First-principles data

At the PET-OMat-S+D3(BJ) (machine-learned potential) level, Ga3InTe2Se2 [P3m1] shows an E_form of -0.4 eV/atom. According to DFT-PBEsol, BiSnNi2 [P-6m2] (at the lattice parameters of Cu2SnBi) has a nearest-neighbor distance averaged over all atoms of 2.611 Å and an average distance from the Ni site to its 8 nearest neighbors of 2.698 Å. At the DFT-PBE level, Fe3AlO6 [R3] (+1.6% uniaxial strain along [0001]) shows a mean lateral strain ε_lat of -0.399 %. At the vdW-DF-cx level, Co [Fm-3m] shows an incompressibility of 232 GPa. When Co (Fm-3m) is measured, the bulk modulus is 182 GPa (300 K).